| compound | symmetry | system | method | result | measured |
|---|---|---|---|---|---|
| Hf<sub>2</sub>ZrC<sub>2</sub>N | I4mm | - | GGA-PBE | unit-cell parameter a 3.275 Å; unit-cell parameter c 13.91 Å; volumetric mass density 10.83 g/cc; average nearest-neighbor distance 2.294 Å | - |
| α-manganese telluride | P6<sub>3</sub>/mmc | - | GGA-PBE | unit-cell parameter a 4.100 Å; unit-cell parameter c 6.446 Å; volumetric mass density 6.462 g/cc; average nearest-neighbor distance 2.863 Å | a = 4.144, c = 6.703 Å (B8), density 6 g/cm³ (hexagonal, 298 K) |
| NaLiTa<sub>2</sub>O<sub>6</sub> | R3 | - | GGA-PBE | unit-cell parameter a 5.398 Å; unit-cell parameter c 13.89 Å; volumetric mass density 6.931 g/cc; average nearest-neighbor distance 2.001 Å; minimum distance from Li to its nearest neighbors 2.234 Å; longest Li–X distance (X = first-shell neighbor) 2.260 Å | - |
| Eu<sub>3</sub>Rh<sub>9</sub>Pb<sub>3</sub>Ge<sub>2</sub> | P-62m | - | PBE+U | unit-cell parameter a 10.06 Å; unit-cell parameter c 3.663 Å | - |
| LiMnAs | P4/nmm | (001) plane strained biaxially by +0.5% | GGA-PBEsol | unit-cell parameter a 4.092 Å; unit-cell parameter c 6.048 Å; volumetric mass density 4.486 g/cc; average nearest-neighbor distance 2.522 Å; minimum distance from Mn to its nearest neighbors 2.475 Å; longest Mn–X distance (X = first-shell neighbor) 2.475 Å | unstrained LiMnAs (LiMnP type, P4/nmm): density 4.02 g/cm³ (measured density); unstrained LiMnAs (P4/nmm): a = 4.262 Å (10 K, neutron powder diffraction) |
| anti-CdCl2-type cesium oxide | - | under 4 GPa pressure | r²SCAN | unit-cell parameter a 3.999 Å; unit-cell parameter c 18.41 Å; volumetric mass density 5.508 g/cc; average nearest-neighbor distance 2.767 Å; minimum distance from Cs to its nearest neighbors 2.767 Å; longest Cs–X distance (X = first-shell neighbor) 2.767 Å | Cs2O (R-3m) at ambient pressure: a = 4.256, c = 18.99 Å (X-ray powder diffraction), density 4.65 g/cm³ |
| Fe5Co3 | Cmmm | +1.5% biaxial strain in the (001) plane | GGA-PBE | unit-cell parameter a 2.873 Å; lattice parameter b 4.097 Å; unit-cell parameter c 15.88 Å; volumetric mass density 8.102 g/cc; average nearest-neighbor distance 2.444 Å; minimum distance from Fe to its nearest neighbors 2.443 Å | - |
| BiAlPAs | Pmm2 | under 2 GPa pressure | GGA-PBEsol | unit-cell parameter a 3.986 Å; lattice parameter b 4.215 Å; unit-cell parameter c 6.244 Å; volumetric mass density 5.411 g/cc; average nearest-neighbor distance 2.471 Å; minimum distance from P to its nearest neighbors 2.345 Å | - |
| Cs2Tl2Br3Cl3 | Fmm2 | - | GGA-PBEsol | unit-cell parameter a 11.05 Å; lattice parameter b 11.52 Å; unit-cell parameter c 11.30 Å; volumetric mass density 4.712 g/cc; average nearest-neighbor distance 2.935 Å | - |
| Pb2TiSnO6 | Pmm2 | -1.5% biaxial strain in the (100) plane | GGA-PBE | unit-cell parameter a 4.081 Å; lattice parameter b 7.883 Å; unit-cell parameter c 4.213 Å; volumetric mass density 8.295 g/cc; average nearest-neighbor distance 2.060 Å; minimum distance from Sn to its nearest neighbors 2.025 Å | - |
| ordered In<sub>0.25</sub>Ga<sub>0.75</sub>N | P3m1 | - | GGA-PBEsol | unit-cell parameter a 3.264 Å; unit-cell parameter c 10.71 Å; volumetric mass density 6.386 g/cc; average nearest-neighbor distance 1.962 Å | - |
| SbVSe<sub>4</sub> | - | 2D form, uniaxial strain of +0.8% in the sheet plane, transverse to the shortest primitive vector | GGA-PBEsol | unit-cell parameter a 3.506 Å; lattice parameter b 6.680 Å; average nearest-neighbor distance 2.518 Å; thickness between the outermost atoms 3.083 Å; minimum distance from Sb to its nearest neighbors 2.730 Å; longest Sb–X distance (X = first-shell neighbor) 2.739 Å | - |
| Fe3CoPdNi | Cm | -1.2% uniaxial strain along [001] | GGA-PBEsol | unit-cell parameter a 7.965 Å; lattice parameter b 3.642 Å; unit-cell parameter c 5.025 Å; volumetric mass density 9.355 g/cc; average nearest-neighbor distance 2.457 Å; minimum distance from Ni to its nearest neighbors 2.443 Å | - |
| Ga<sub>2</sub>AsBi | P-4m2 | (110) plane strained biaxially by -0.75% | GGA-PBE | unit-cell parameter a 4.302 Å; unit-cell parameter c 6.095 Å; volumetric mass density 6.233 g/cc; average nearest-neighbor distance 2.595 Å; minimum distance from Bi to its nearest neighbors 2.726 Å; longest Bi–X distance (X = first-shell neighbor) 2.726 Å | - |
| Ti<sub>2</sub>WGe<sub>6</sub> | C222 | - | r²SCAN | unit-cell parameter a 4.891 Å; lattice parameter b 8.478 Å; unit-cell parameter c 6.704 Å; volumetric mass density 8.545 g/cc; average nearest-neighbor distance 2.633 Å; minimum distance from W to its nearest neighbors 2.654 Å | - |
| AuCuSn2 | R-3 | +1% biaxial strain in the (0001) plane | DFT-LDA | unit-cell parameter a 7.337 Å; unit-cell parameter c 15.58 Å; volumetric mass density 10.25 g/cc; average nearest-neighbor distance 2.596 Å; minimum distance from Sn to its nearest neighbors 2.628 Å; longest Sn–X distance (X = first-shell neighbor) 2.905 Å | - |